Calculations on TaP (space group Fm-3m) with DFT-LDA yield a calculated electronic band gap of 0.00 eV. Experimentally, TaP (I41md) has a band gap of 0 eV (metallic, no gap).
With DFT (PBEsol), we obtain for the (110) surface of CsCl-type LiHg (space group #221) (9.2 Å thick layer) a calculated electronic band gap of 0.00 eV.
With DFT (PBEsol), we obtain for galena (PbS) (space group Fm-3m) a calculated electronic band gap of 0.20 eV. Experimentally, it has a band gap of 0.42 eV (NaCl type, 300 K, direct).
Calculations on the (11-20) surface of AuNiPdSn (space group #156) (4.0 Å thick layer) with WC yield a calculated electronic band gap of 0.00 eV.
With DFT (PBEsol), we obtain for the (100) surface of In2AlSb2As (space group #44) (8.8 Å thick layer) a calculated electronic band gap of 0.80 eV.
With TPSS, we obtain for the (0001) surface of ordered Si0.5Sn0.5 (space group #194) (H-terminated 20.7 Å slab) a calculated electronic band gap of 0.46 eV.
Calculations on the (10-10) surface of wurtzite GaN (5.5 Å thick layer) with PBE0@PBE yield a calculated electronic band gap of 3.82 eV. Experiment gives bulk GaN (P63mc) a band gap of 3.39 eV (300 K).
With HSE06 hybrid DFT, we obtain for ordered AlSe0.5S0.5 (space group #186) a calculated electronic band gap of 1.95 eV.